DFT results

Calculations on AlLa3O6 [Cmc21] with derived from first-order quasi-harmonic phonons in HSE06 (with r2SCAN's k-mesh correction) yield a mean linear CTE mismatch with 17 × 10⁻⁶/K at 300 K (HSE06) of 7.11 ×10⁻⁶ K⁻¹.
With TASK, we obtain for MgAg2GeTe4 [I-42m] a calculated TASK lowest direct band gap minus fundamental band gap of 0.00 eV.
Calculations on V2Ca2O7 [P-1] with hybrid DFT (HSE06) yield a calculated direct band gap of 4.58 eV. Measurements on it find a band gap of 2.67 eV (powder, UV-visible absorption edge).
Calculations on MgNi6ZnN2 [Fm-3m] with DFT (r2SCAN) yield a magnetization M of 0.00 μ_B/atom.
Calculations on the (01-18) surface of Sc3S2 [R-3m] with DFT (r2SCAN) yield a surface energy of 0.97 J/m^2.
Calculations on Li3CaGa2 [C2/m] with DFT (PBEsol) yield a density of 2.94 g cm⁻³, an E_hull (compound itself excluded from the hull) of 25 meV per atom and a DOS at E_F of 0.36 per eV per atom.
Calculations on InMgCuTe3 [C2221] with DFT (r2SCAN) yield a density of 5.15 g cm⁻³, an E_hull (compound itself excluded from the hull) of 16 meV per atom and an atomization energy per atom of 3.05 eV/atom.
Calculations on SiTe2 [P-3m1] with G0W0 from r2SCAN yield a G0W0 quasiparticle lifetime of electrons 2 eV above the Fermi level of 3.7 fs, an electron IMFP at 2 eV (G0W0) of 2.0 nm, an electron IMFP at 5 eV (G0W0) of 1.7 nm, a G0W0 quasiparticle lifetime of holes 2 eV below the Fermi level of 2.9 fs and a hot-hole inelastic mean free path λ_h at 2 eV from one-shot GW of 2.18 nm.
With hybrid DFT (HSE06), we obtain for Ca4Bi2O [I4/mmm] a calculated direct band gap of 1.73 eV.
With DFT (r2SCAN), we obtain for Lu2C3N6 [R-3c] a V/N of 15.2 A^3/atom. Measurements on it find a volume of 15.13 Å³/atom (293 K, diffraction).
Calculations on Cd4TeSeS2 [I-4] with r2SCAN+rVV10 yield a K_0 of 55 GPa.
With DFT (r2SCAN), we obtain for the (110) surface of Ag2CuAsSe4 [I-4] a surface energy of 0.33 J/m^2.
Calculations on AuCdO2 [P-1] with HSEsol, of the electrons alone, at long wavelengths yield an optical anisotropy Δn of 0.286 and a refractive index n of 2.382.
With TASK, we obtain for 14H-SiC a calculated bandgap of 2.49 eV. Experimentally, SiC (6H) has a band gap of 3.0 eV (approximate value).
Calculations on ZnCuAgSiTe4 [I-4] with DFT (r2SCAN) yield a density of 5.71 g cm⁻³, an E_hull (compound itself excluded from the hull) of 25 meV per atom and an atomization energy per atom of 2.96 eV/atom.
With r2SCAN+rVV10, from the Fermi surface, we obtain for Sb2I2F11 [C2] a mean intraband plasma frequency of 1.90 eV.
Calculations on In3S4 [Fd-3m] with DFT (r2SCAN) yield a ρ(300 K) for 8 nm × 8 nm wire (r2SCAN, SOC-corrected where applicable) of 165.5 uOhm cm, a Drude relaxation time at 300 K (r2SCAN, with any spin-orbit correction) of 2.7 fs, a phonon contribution to the resistivity at 77 K from Ziman's formula with the r2SCAN functional and any spin-orbit coupling (SOC) correction of 27.90 uOhm cm, a plasma energy ħω_p (r2SCAN) of 3.55 eV, a d ln ρ_e-ph/dT at T = 300 K (r2SCAN, SOC-corrected where applicable) of 0.352 % per K and a r2SCAN electrical resistivity anisotropy ratio (max/min, including any SOC correction) of 1.00.
Calculations on InNi4Sc [F-43m] with r2SCAN+rVV10 yield an E_f of -0.41 eV/atom.
Calculations on Mg5Te4S [I-4] (temperature: 600, bands: hse06, doping: 20) with Boltzmann transport with scattering in proportion to the density of states (r2SCAN's bands fitted to HSE06's, with spin-orbit coupling) yield a Seebeck coefficient at 600 K and an electron concentration of 10²⁰ cm⁻³ with a scattering rate proportional to the density of states of 2 μV/K and a S (p = 10²⁰ cm⁻³, T = 600 K, τ⁻¹ ∝ DOS) of 212 μV/K.
With Boltzmann equation in r2SCAN+rVV10, we obtain for In3AgSb2Se2 [P-4m2] an off-diagonal share of the lattice thermal conductivity at 300 K from r2SCAN Boltzmann transport of 6.11 % and an average phonon broadening relative to mode frequency at 300 K from the BTE with the r2SCAN functional of 3.12 %.
Calculations on YIrGe [Pnma] with Ziman's formula (on r2SCAN's electron-phonon coupling, with PBEsol's spin-orbit correction) yield a d ln ρ_e-ph/dT at T = 300 K (r2SCAN, SOC-corrected where applicable) of 0.354 % per K.
With r2SCAN with the gap of HSE06, with independent particles, we obtain for YZr4O9 [P1] an extinction coefficient k of the film at 248 nm of 0.03 and an index of refraction of the film at 248 nm of 2.40.
With DFT (r2SCAN), we obtain for Ga2RhRu [Fm-3m] a calculated bandgap of 0.00 eV.
Calculations on fluoborite (Mg3BO3F3) with DFT (r2SCAN) yield a calculated direct band gap of 6.48 eV.